* Hf3TaCN3 in Pm-3m: HSE12s calculated E_gap 0.00 eV
* Li5TlO4 in P2/m: r²SCAN calculated E_gap 2.35 eV
* TiS2 in C2/m, at the lattice parameters of ZrS2: HSE06 calculated E_gap 0.97 eV; vs experimental value: unstrained TiS2 (CdI2 type, P-3m1): band gap 0.3 eV (single crystal)
* CsNbO3 in R3m: r2SCAN0 calculated E_gap 5.79 eV
* Y3Hg2Ga in P4/mmm, on the lattice of Y3Au2Ga: HSE06 calculated E_gap 0.00 eV
* Sb4GaP4As in Imm2, at the lattice parameters of In4GaP4As: r²SCAN calculated E_gap 0.00 eV
* Ca6SnSe2S6 in Fm-3m: TPSS calculated E_gap 1.31 eV
* SiO2 in P6322, uniaxial [0001] strain of +2.4%, laterally clamped: r²SCAN calculated E_gap 6.11 eV; vs experimental value: unstrained SiO2 (amorphous, fused silica): band gap 9.0 eV (298 K)
* LaCu3Si in P4mm: revTPSS calculated E_gap 0.00 eV
* Pt3Si in C2/m: PBEsol calculated E_gap 0.00 eV
* Cu2ZnGeSe2S2 in C2: PBEsol (remark: doubtful: the gap is so narrow that the bands may be crossed or inverted) calculated E_gap 0.07 eV; vs experimental value: Cu2ZnGeSe2S2 (alloy, I-4): band gap 1.69 eV (film, external quantum efficiency edge)
* ordered Hg0.5Zn0.5Se in Cm, under an applied pressure of 4 GPa: PBE0-1/3 calculated E_gap 2.21 eV